According to r²SCAN+U, U2Am3O10 [C2/m] has a calculated band gap in the semiconducting spin channel of 3.52 eV.
At the r²SCAN+rVV10 shifted to the HSE06 gap level, NaSr2AcTe4 [P2/m] shows an index of refraction at 43° to the a-axis for a wavelength of 589 nm of 2.60, a RI at 589 nm (along b) of 2.63 and a refractive index at 589 nm at 24° to the c axis of 2.67.
According to r2SCAN meta-GGA, Ba2ScPd7P3 [I-4m2] has a ρλ product along the least favorable axis of 105 ×10⁻¹⁶ Ω m².
According to r²SCAN+rVV10, CsYGeS3 [P21/m] has an EFG tensor eigenvalue Vzz for Ge of -10.3 ×10²¹ V/m², a Ge-site field-gradient asymmetry parameter of 0.19, a Ge NQCC (absolute value) of 48.8 MHz and a highest pure quadrupole resonance frequency of germanium of 8.12 MHz.
According to r²SCAN+rVV10, BiTeS [C2/m] has an imaginary part of the interband dielectric function at 0.5 eV of 0.09, an imaginary part of the interband dielectric function at 0.75 eV of 23, an imaginary part of the interband dielectric function at 1 eV of 18, an imaginary part of the interband dielectric function at 1.25 eV of 9.5, an imaginary part of the interband dielectric function at 1.5 eV of 8.3 and an imaginary part of the interband dielectric function at 2 eV of 7.5.
According to HSE06 hybrid DFT, Ba2YNpO6 [C2/m] has a calculated energy band gap of 3.1 eV.
At the r2SCAN meta-GGA level, MgTi3Pd12 [P4/mmm] shows a volume-normalised absorption cross-section of a small spherical particle in water over 400–700 nm of 8.8 μm²/μm³ and a volume-normalised absorption cross-section of a small spherical particle in water over 700–1350 nm of 2.0 μm²/μm³.
At the r²SCAN+rVV10 level, Sr2SnAsP [P21/m] shows an EFG tensor eigenvalue Vzz for P of 6.97 ×10²¹ V/m² and a P-site field-gradient asymmetry parameter of 0.17.
According to r2SCAN meta-GGA, LaYAlGe [Amm2] has a shortest Al–Ge bond length of 2.60 angstrom, a shortest Y–Ge bond length of 3.12 angstrom and a shortest La–Al bond length of 3.17 angstrom.
According to r²SCAN with spin–orbit coupling, BaCuCr2O8 [P-1] has an orbital magnetic moment of copper with spins along [1 0.33 0.36] of 0.031 μB and an orbital magnetic moment of copper with spins along [0.40 1 −0.96] of 0.032 μB.
According to r2SCAN meta-GGA, ordered SrGa2.5Al1.5 [Ibam] has a shortest Ga–Al bond length of 2.55 angstrom, a dNN(Ga–Ga) of 2.63 angstrom and a shortest Sr–Ga bond length of 3.34 angstrom.
At the r2SCAN meta-GGA level, ordered UGa1.5Al0.5 [P63/mmc] shows a reflectivity (450 nm) of 54 %, a reflectivity (550 nm) of 60 %, a reflectivity (633 nm) of 57 % and a reflectivity (650 nm) of 56 %.
At the r²SCAN shifted to the HSE06 gap level, Ag2ClF [Cmce] shows a calculated E_onset − Eg of 0.66 eV, an energy at which direct absorption first reaches 10 per micrometre of 4.27 eV, an α at 589 nm (direct transitions only) of 0.00 per μm and a maximum theoretical PV efficiency for a 0.5-micrometer-thick absorber (direct absorption only) of 7.8 %.
At the r2SCAN meta-GGA level, Nb14WAl [P4/mmm] shows an ε1 at 633 nm of -11 and a dielectric loss factor ε″ at 633 nm wavelength of 21.
According to r²SCAN+rVV10, AgPbAsTe3 [P21/m] has a mean Bader charge on silver atoms of 0.09 e, a mean Bader charge on lead atoms of 0.74 e, a mean Bader charge on arsenic atoms of 0.21 e and a mean Bader charge on tellurium atoms of -0.35 e.
According to r2SCAN meta-GGA, SrCaCuGa [Amm2] has an incompressibility of 36 GPa.
At the r²SCAN+U+rVV10 shifted to the HSE06 gap level, BiMnO2Cl [P21/m] shows an energy at which direct absorption first reaches 1 per micrometre of 3.97 eV, a calculated E_onset − Eg of 0.14 eV, an energy at which direct absorption first reaches 10 per micrometre of 4.72 eV, an α at 589 nm (direct transitions only) of 0.00 per μm and a maximum theoretical PV efficiency for a 0.5-micrometer-thick absorber (direct absorption only) of 0.0 %.
According to r2SCAN meta-GGA, CaTl3 [Pm-3m] has a mean Bader charge on calcium atoms of 1.36 e and a mean Bader charge on thallium atoms of -0.45 e.
According to HSE06 hybrid DFT, Ba2LuCmO6 [Fm-3m] has a calculated energy band gap of 0.0 eV.
According to r2SCAN meta-GGA, CaAl2O4 [P21] has a V/N of 13 Å3/atom. In the lab, CaAl2O4 (P21/c) shows a volume of 12.73 Å³/atom (diffraction).
At the r2SCAN meta-GGA level, Sc2Ni2Ga [C2/c] shows a ħω_p (intraband, unscreened) of 3.24 eV, a minimum Drude plasma frequency over polarization directions of 2.43 eV, an energy of the lowest-lying plasmon of 14.06 eV, a −ε′/ε″ (633 nm) of 0.16, a fraction of incident sunlight absorbed by an opaque specimen of 40 % and a T_lum (film thickness 10 nm) of 27 %.
According to r2SCAN meta-GGA, Mo5P4 [I4/m] has an enthalpy of formation of -0.6 eV per atom.
At the r2SCAN meta-GGA level, CoMnCr4S8 [F-43m] shows a ⟨V_Bader⟩(Co) of 13.4 Å^3, a ⟨V_Bader⟩(Mn) of 13.6 Å^3, a ⟨V_Bader⟩(Cr) of 9.7 Å^3 and a ⟨V_Bader⟩(S) of 23.2 Å^3.
According to r2SCAN meta-GGA, ordered CaMg0.5Zn1.5Pt2 [P-4m2] has an unscreened plasma frequency of 4.34 eV, a r.m.s. Fermi speed of 6.38 ×10⁵ m/s, a product of resistivity and mean free path of 18.2 ×10⁻¹⁶ Ω m², a minimum plasma frequency of 4.01 eV, a maximum plasma frequency of 4.50 eV and a resistivity × MFP along the best axis of 17.1 ×10⁻¹⁶ Ω m².
At the r²SCAN+rVV10 level, Rb2AuBr5 [I4mm] shows a ⟨V_Bader⟩(Rb) of 28.8 Å^3, a ⟨V_Bader⟩(Au) of 22.5 Å^3 and a ⟨V_Bader⟩(Br) of 36.5 Å^3.
At the r²SCAN+rVV10 level, Al2SnBr8 [C2/m] shows an effective mass of electrons at an angle of 3° to the crystallographic a axis of 0.97 m0, an electron effective mass at 3° from c* of 1.4 m0 and an electron mass parallel to the b-axis of 2.7 m0.
At the r²SCAN+rVV10 shifted to the HSE06 gap level, Mg3MnTe4 [Pmn21] shows an energy at which direct absorption first reaches 1 per micrometre of 3.37 eV, a calculated E_onset − Eg of 0.08 eV, an energy at which direct absorption first reaches 10 per micrometre of 3.76 eV, an α at 589 nm (direct transitions only) of 0.00 per μm and a maximum theoretical PV efficiency for a 0.5-micrometer-thick absorber (direct absorption only) of 1.9 %.
According to r2SCAN meta-GGA, ThMgCu2Si2 [P-3m1] has a calculated energy band gap of 0.0 eV.
According to r²SCAN with spin–orbit coupling, K9BiP4S16 [P21212] has a SOC-induced valence-band spin splitting of 0.00 meV, a conduction-band spin splitting Δc of 21 meV and a conduction band spin splitting parameter αc of 0.16 eV Å.
At the r²SCAN+rVV10 level, CeS2I2 [P-1] shows a dNN(S–S) of 2.05 angstrom, a shortest Ce–S bond length of 2.78 angstrom and a shortest Ce–I bond length of 3.11 angstrom.
At the r2SCAN meta-GGA level, Sr2Ca3Si4 [P21/c] shows a V/N of 27 Å3/atom.
At the r2SCAN meta-GGA level, BaRh4Sb2O12 [I4/m] shows a number of electrons in occupied 5p states per Ba atom of 5.9, a normalized first moment of the occupied Ba 5p projected density of states about the VBM of -12.79 eV, a number of electrons in occupied 4d states per Rh atom of 7.3, a normalized first moment of the occupied Rh 4d projected density of states about the VBM of -2.50 eV, a number of electrons in occupied 5s states per Sb atom of 0.8 and a normalized first moment of the occupied Sb 5s projected density of states about the VBM of -9.10 eV.